HfSi₂O₆ in Cm by MACE-MPA-0 (machine-learned potential) (remark: without LO-TO splitting) -> maximum zone-center phonon frequency (no LO-TO splitting) 874 cm⁻¹
RaS₂ in C2/c, +0.8% equibiaxial strain in (001) by r2SCAN (remark: without LO-TO splitting) -> maximum zone-center phonon frequency (no LO-TO splitting) 473 cm⁻¹
NaGeCl₃ in R3c, +2.25% equibiaxial strain in (0001) by PBEsol (remark: without LO-TO splitting) -> maximum zone-center phonon frequency (no LO-TO splitting) 292 cm⁻¹
LaOsSi3 in I4mm, on the lattice of LaFeSi3 by PBEsol (remark: without LO-TO splitting) -> maximum zone-center phonon frequency (no LO-TO splitting) 441 cm⁻¹
Li₂TlAlSe₄ in I-4, (001)-plane biaxial strain: -3%, cell clamped out of plane by r2SCAN (remark: without LO-TO splitting) -> maximum zone-center phonon frequency (no LO-TO splitting) 414 cm⁻¹
InGa₂Al₂Sb₅ in I-4m2 by r2SCAN (remark: without LO-TO splitting) -> maximum zone-center phonon frequency (no LO-TO splitting) 333 cm⁻¹
BaRh₂Sb in R-3m by PBEsol (remark: without LO-TO splitting) -> maximum zone-center phonon frequency (no LO-TO splitting) 217 cm⁻¹
tetragonal YC₂ in I4/mmm, -2% equibiaxial strain in (001) by HSE06 (remark: without LO-TO splitting) -> maximum zone-center phonon frequency (no LO-TO splitting) 1714 cm⁻¹
TiNi2 in Fd-3m by WC (remark: without LO-TO splitting) -> maximum zone-center phonon frequency (no LO-TO splitting) 462 cm⁻¹
MgCuP in P4/nmm by PBEsol (remark: without LO-TO splitting) -> maximum zone-center phonon frequency (no LO-TO splitting) 344 cm⁻¹
MgCdPt2In2 in P-4m2, -1% biaxial strain in the (001) plane by PET-OMAD-S (machine-learned potential) (remark: without LO-TO splitting) -> maximum zone-center phonon frequency (no LO-TO splitting) 236 cm⁻¹
CaCo₂O₆ in P-31m, uniaxial strain ∥ [11-20]: +2.25% by PET-OMat-S (machine-learned potential) (remark: without LO-TO splitting) -> maximum zone-center phonon frequency (no LO-TO splitting) 628 cm⁻¹
chalcopyrite CuAlS₂, uniaxial strain ∥ [001]: +3% by r2SCAN (remark: without LO-TO splitting) -> maximum zone-center phonon frequency (no LO-TO splitting) 441 cm⁻¹ [observed: unstrained CuAlS2 (I-42d): highest zone-centre phonon = 446 cm⁻¹ (single crystal, 300 K, Raman scattering)]
LaTaNbIr2 in I-4m2 by HSE06 (remark: without LO-TO splitting) -> maximum zone-center phonon frequency (no LO-TO splitting) 235 cm⁻¹
C15 TiCr₂, -3% equibiaxial strain in (001) by HSE06 (remark: without LO-TO splitting) -> maximum zone-center phonon frequency (no LO-TO splitting) 433 cm⁻¹
Al4BAs3Sb2 in R3m, at 2 GPa by r2SCAN (remark: without LO-TO splitting) -> maximum zone-center phonon frequency (no LO-TO splitting) 630 cm⁻¹
MgCdInBi in Pmmm, -2.4% uniaxial strain along [001] by vdW-DF-C09 (remark: doubtful: the differences between the cells may be largely numerical noise or rounding; without LO-TO splitting) -> maximum zone-center phonon frequency (no LO-TO splitting) 180 cm⁻¹
CdP₂ in Pna2₁, +2.4% equibiaxial strain in (001) by PET-OMat-S (machine-learned potential) (remark: without LO-TO splitting) -> maximum zone-center phonon frequency (no LO-TO splitting) 437 cm⁻¹ [observed: unstrained CdP2 (P43212): highest zone-centre phonon = 465.7 cm⁻¹ (single crystal, infrared reflectance)]
SrNiSi in P4/nmm, (001)-plane biaxial strain: +1%, cell clamped out of plane by r2SCAN (remark: without LO-TO splitting) -> maximum zone-center phonon frequency (no LO-TO splitting) 351 cm⁻¹
AuSn2 in R-3m, +0.75% shear strain between [11-20] and [0001] by PET-OMat-S (machine-learned potential) (remark: doubtful: this method may have relaxed the cell to another structure than the given one; without LO-TO splitting) -> maximum zone-center phonon frequency (no LO-TO splitting) 95 cm⁻¹
Au₂InGaTe₄ in I-42m by r2SCAN (remark: without LO-TO splitting) -> maximum zone-center phonon frequency (no LO-TO splitting) 201 cm⁻¹
CaNi₂PdZn₂ in P-3m1 by PBEsol (remark: without LO-TO splitting) -> maximum zone-center phonon frequency (no LO-TO splitting) 251 cm⁻¹
Sc₂Au₃Zn in P-3m1 by HSE06 (remark: without LO-TO splitting) -> maximum zone-center phonon frequency (no LO-TO splitting) 233 cm⁻¹
Cu3Au-type AuAg₃ by r2SCAN (remark: without LO-TO splitting) -> maximum zone-center phonon frequency (no LO-TO splitting) 159 cm⁻¹